When barium lanthanum copper oxide (Ba2LaCu3O7) (Pmmm, orthorhombic) (-0.8% biaxial strain in the (001) plane) is calculated with WC, the calculated band-gap energy is 0.0 eV. We ran GW (G₀W₀@PBE) on Pb2SnTiO6 (P4mm) and found that its calculated band-gap energy is 3.5 eV. We ran HSE06@PBE on ZrGe4SiN8 (R3m) and found that its calculated band-gap energy is 3.1 eV. We ran PW91 on the Co-Ag-Cu compound Co2AgCu2 (R-3m, rhombohedral) (-1.2% biaxial strain in the (0001) plane) and found that its calculated band-gap energy is 0.0 eV. When Lu2PCl2Br (P2/m, monoclinic) is calculated with HSE06, the calculated band-gap energy is 2.6 eV. We ran LDA on aluminum indium gallium antimonide (Al2InGa3Sb6) (P31m, trigonal) (+2.4% biaxial strain in the (0001) plane, other dimensions held) and found that its calculated band-gap energy is 0.0 eV. As measured, CdIn2S4 (spinel, Fd-3m) has a band gap of 2.28 eV (300 K, indirect, allowed, optical). When cadmium indium sulfide (CdIn2S4) (Ama2, orthorhombic) is calculated with PBEsol, the calculated band-gap energy is 1.0 eV. Experimentally, unstrained LiInO2 (tetragonal, I41/amd) has a band gap of 4.0 eV (powder, UV-vis diffuse reflectance). We ran HSE06@PBE on LiInO2 (I41/amd) (+2% uniaxial strain along [001], other dimensions held) and found that its calculated band-gap energy is 3.2 eV. When a 2D sheet of Ti2S3Se (+2% uniaxial strain along a shortest lattice vector, other dimensions held) is calculated with GFN1-xTB (tight binding), the calculated band-gap energy is 0.5 eV. Experiment gives ZnSiAs2 (I-42d) a band gap of 1.7 eV. We ran PBEsol+U on chalcopyrite ZnSiAs2 (I-42d, tetragonal) and found that its calculated band-gap energy is 1.1 eV. We ran HSE06@PBE on lanthanum bismuth aluminum oxide (LaBiAl2O6) (P4_2/mcm, tetragonal) (-2% biaxial strain in the (001) plane) and found that its calculated band-gap energy is 4.1 eV. We ran HSE06@PBE on aluminum indium gallium arsenide (AlIn2GaAs4) (P-42m, tetragonal) (+1.6% uniaxial strain along [001], other dimensions held) and found that its calculated band-gap energy is 0.8 eV. When niobium molybdenum nitride (NbMoN2) (P-6m2, hexagonal) (-2% biaxial strain in the (0001) plane) is calculated with PBEsol, the calculated band-gap energy is 0.0 eV. When palladium platinum silicide (PdPtSi2) (Pmn2_1, orthorhombic) is calculated with PBEsol, the calculated band-gap energy is 0.0 eV. When Ge4S7Se (P3m1, trigonal) (+1% biaxial strain in the (0001) plane) is calculated with PBE+D3, the calculated band-gap energy is 0.0 eV. When Ba2HgCdO4 (P4/mmm) (on the lattice of Ba2HgZnO4) is calculated with optB88-vdW, the calculated band-gap energy is 0.0 eV. We ran optB88-vdW on SnSi7C8 (R3m, rhombohedral) (+1.2% shear strain between [0001] and [1-100]) and found that its calculated band-gap energy is 0.9 eV. We ran PBE on hafnium tantalum niobium carbide (Hf2TaNbC4) (C2/m, monoclinic) (+2.25% shear strain between [010] and [100]) and found that its calculated band-gap energy is 0.0 eV. When scandium gallium oxide (ScGa3O6) (Cm, monoclinic) is calculated with r2SCAN, the calculated band-gap energy is 3.2 eV. We ran GW (G₀W₀@PBE) on Si3GeSn2 (I-4m2, tetragonal) (at 3 GPa) and found that its calculated band-gap energy is 0.8 eV. When indium gallium sulfide (InGaS2) (P-6m2, hexagonal) (-1.5% uniaxial strain along [0001]) is calculated with HSE06@PBE, the calculated band-gap energy is 1.7 eV. When a 2D sheet of SnCdSSe is calculated with HSE06 (remark: doubtful), the calculated band-gap energy is 0.9 eV. As measured, Al0.25Ga0.75N (alloy, amorphous) has an optical gap of 4.1 eV (film, from transmission cutoff near 300 nm, UV-visible transmission). We ran HSE06@PBE on gallium aluminum nitride (Ga3AlN4) (Pm, monoclinic) (-2% biaxial strain in the (001) plane) and found that its calculated band-gap energy is 3.9 eV. We ran PBEsol on Ga4As3Bi (Pmm2, orthorhombic) (at 8 GPa) and found that its calculated band-gap energy is 0.0 eV. We ran HSE06 on GeZr2O6 (Immm, orthorhombic) and found that its calculated band-gap energy is 2.0 eV. When BaSrHfSnO6 (F-43m, cubic) (+0.75% uniaxial strain along [110]) is calculated with HSE06@PBE, the calculated band-gap energy is 5.9 eV. In the lab, Ga2SeTe2 (defect zincblende with ordered vacancy planes, F-43m) shows a band gap of 1.22 eV (optical transmission and reflectance). We ran SCAN on Ga2SeTe2 (R3m, rhombohedral) and found that its calculated band-gap energy is 0.0 eV. We ran HSE06 on H2CoSeO5 (C2/c) and found that its calculated band-gap energy is 3.9 eV. When iron hafnium titanium oxide (Fe2HfTiO6) (R3, rhombohedral) is calculated with PBE+U, the calculated band-gap energy is 0.8 eV. We ran HSE06@PBE on SnGeSiN4 (Pm, monoclinic) (+3.6% shear strain between [010] and [001]) and found that its calculated band-gap energy is 2.8 eV. When Hf3Nb2Se8Te2 (P3m1) is calculated with PBE+D3(BJ), the calculated band-gap energy is 0.0 eV. In the lab, unstrained Ta2O5 (Amm2) shows a band gap of 4.0 eV (powder, diffuse reflectance). When tantalum oxide (Ta2O5) (Pmmn, orthorhombic) (+1.5% uniaxial strain along [010]) is calculated with HSE06@PBE (remark: doubtful: the cell may not be fully relaxed), the calculated band-gap energy is 4.0 eV.